Computed values

[PET-OMat-S (machine-learned potential)] Mn1 P1 V1(100) surface (space group P4/nmm, no. 129), thickness t = 6.9 Å: surface energy σ = 2.1 J m-2
[LDA] ordered Mg0.5Zn0.5O (space group R3m, no. 160), Ag-on-Zn substitution (Ag_Zn) (site 2 of 2), 1/8 substitution: unit cell dimension a = 3.209 Å, c lattice constant = 31.43 Å, average distance from the dopant site to its 4 nearest neighbors = 2.148 Å, change in average atomic volume = 1.736 %
[vdW-DF-C09] Al1 Li4 O6 Ta1 (space group Amm2, no. 38): electron effective mass m* = 1.40 m_e
[PBE] Mo1 Si6 W2 (space group C2/m, no. 12): density of states within about 0.2 eV of the Fermi energy = 0.089 states/eV per atom, Hill shear modulus = 186.6 GPa, Hill-averaged Young's modulus = 433.7 GPa
[HSE06] ordered Sc0.5Al0.5N(11-20) surface (space group P3m1, no. 156), thickness t = 6.7 Å: ionisation energy = 5.1 eV
[PBEsol] ordered Sn0.25Ge0.625Si0.125 (space group I-4, no. 82), B-on-Si substitution (B_Si), 1/4 substitution (remark: doubtful): substitutional energy = 0.9 eV
[r²SCAN] ordered Cd0.75Zn0.25S0.5Te0.5 (space group Cmm2, no. 35): Hill shear modulus = 17.56 GPa, Hill-averaged Young's modulus = 47.30 GPa, highest zone-center phonon frequency of the computed cell = 257.6 cm⁻¹, polycrystalline Poisson's ratio ν (Hill average) = 0.347, longitudinal sound speed in the polycrystalline material = 3.764 km/s, transverse elastic wave velocity in the polycrystal = 1.823 km/s
[PBEsol] Ba2SrTi3O9 (space group Cmmm): E_f = -3.3 eV per atom
[PBE+D3(BJ)] ordered Sn0.5Ge0.5S2 (space group I-4, no. 82) (remark: doubtful: it relaxed to a cell whose proportions differ from the given one's by over 8%): V/N = 25 Å³/atom
[PBEsol] fcc nickel(110) surface, thickness t = 3.7 Å: density of states within about 0.2 eV of the Fermi energy = 1.847 states/eV per atom, spin polarization ratio near the Fermi energy = -81.38 %, max. atomic spin moment ms = 0.814 μ_B
[r²SCAN] Ga1 Hf2 Sb3 (space group P-4m2, no. 115), Ge-on-Ga substitution (Ge_Ga), 1/4 substitution: unit cell dimension a = 3.912 Å, c lattice constant = 8.658 Å, average distance from the dopant site to its 8 nearest neighbors = 2.874 Å, change in average atomic volume = 0.085 %
[PBE+D3(BJ)] ordered W0.5Mo0.5SeTe (space group P3m1, no. 156), neutral Li interstitial (Li_i), 24-atom simulation cell: max. displacement of host atoms = 0.092 Å
[PBEsol] cubic barium stannate (space group Pm-3m, no. 221), Fe-on-Sn substitution (Fe_Sn), with 25% iron: net μ_spin per cell = 4 μ_B, max. atomic spin moment ms = 3.206 μ_B
[r²SCAN] FeNiB (space group Amm2), Pt substituting for Ni (site 2 of 3), 1 in 8: density of states within about 0.4 eV of the Fermi energy = 0.574 states/eV per atom, spin polarization ratio near the Fermi energy = -51.03 %, net μ_spin per cell = 21.37 μ_B, max. atomic spin moment ms = 2.562 μ_B
[PBEsol] Mo1 Si4 Ti1(001) surface (space group P2/c, no. 13), thickness t = 11.8 Å: surface energy σ = 2.0 J m-2
[MACE-MPA-0 (machine-learned potential)] ordered GaP0.4As0.6 (space group Cm, no. 8): Hill shear modulus = 39.04 GPa, Hill-averaged Young's modulus = 99.33 GPa
[PBEsol] Ge1 N4 Si2(010) surface (space group P21/m, no. 11), thickness t = 5.9 Å: mean nearest-neighbour distance = 1.692 Å, film thickness t from the outermost nuclear positions = 4.953 Å, min. internuclear distance = 1.614 Å
[r²SCAN] Cu2 La1 Si2 (space group I4/mmm, no. 139), Ge-on-Si substitution (Ge_Si), 1/10 substitution: substitutional energy = 0.0 eV
[HSE06] Ba2 O6 Sn1 Zr1 (space group P4/mmm, no. 123): calculated band gap = 3.5 eV; vs observed: BaZr0.5Sn0.5O3 (alloy, Pm-3m): band gap 4.2 eV (UV-vis diffuse reflectance at room temperature)
[rVV10] ordered RuGe0.5Si0.5 (space group P4/mmm, no. 123): density of states within about 0.2 eV of the Fermi energy = 0.169 states/eV per atom
[PET-OMat-S (machine-learned potential)] ordered Al1.5In4.5S7 (space group Pm, no. 6): bulk elastic modulus = 32 GPa
[LDA] Ge1 Mo1 Si1(110) surface (space group I4mm, no. 107), thickness t = 9.1 Å: calculated band gap = 0.0 eV
[PBE] CsCl (space group Cmmm), S substituting for Cl, under -3% of biaxial strain in the (110) plane, 6.25% S: net μ_spin per cell = 1 μ_B, max. atomic spin moment ms = 0.714 μ_B
[PBE] ZnZr2 (space group I4/mmm), (101) surface, 12.6 Å film: mean nearest-neighbour distance = 2.921 Å, film thickness t from the outermost nuclear positions = 11.14 Å, min. internuclear distance = 2.884 Å
[PBE] Mo1 Se8 Ta1 W2 (space group Pmm2, no. 25): density of states within about 0.4 eV of the Fermi energy = 0.253 states/eV per atom
[SevenNet-0 (machine-learned potential)] Ge1 Ni1 Pd1 Si1(010) surface (space group Pmc21, no. 26), thickness t = 17.7 Å: surface energy σ = 1.4 J m-2
[rev-vdW-DF2] Sn2SSe, sheet (remark: doubtful: the k-points may have missed a band edge, or a crossing of bands): E_vac − E_CBM = 3.4 eV
[PBEsol] Al1 In1 O3 (space group R3, no. 146): Hill shear modulus = 86.00 GPa, Hill-averaged Young's modulus = 219.4 GPa, elastic stiffness coefficient c11 = 349.3 GPa, elastic stiffness coefficient c12 = 136.3 GPa, elastic stiffness coefficient c13 = 72.71 GPa, elastic stiffness coefficient c33 = 246.2 GPa
[revPBE] B2 VMn(110) surface, thickness t = 9.9 Å (remark: doubtful: it includes the strain energy of another functional's geometry): surface energy σ = 3.0 J m-2
[r²SCAN] magnesium titanate (space group C2/m, no. 12), neutral O vacancy (V_O) (3-fold site), 30-atom simulation cell: average outward relaxation of the first-neighbor shell around the defect = 0.113 Å, max. displacement of host atoms = 0.150 Å
[PBEsol] C1 N2 Zr3 (space group Immm, no. 71): unit cell dimension a = 3.249 Å, unit cell dimension b = 4.584 Å, c lattice constant = 9.755 Å, mass density = 7.171 g cm⁻³, mean nearest-neighbour distance = 2.289 Å, min. internuclear distance = 2.287 Å
[PBEsol] C1 Hf1 N2 Ti2(010) surface (space group Immm, no. 71), thickness t = 8.8 Å: E_vac − EF = 3.0 eV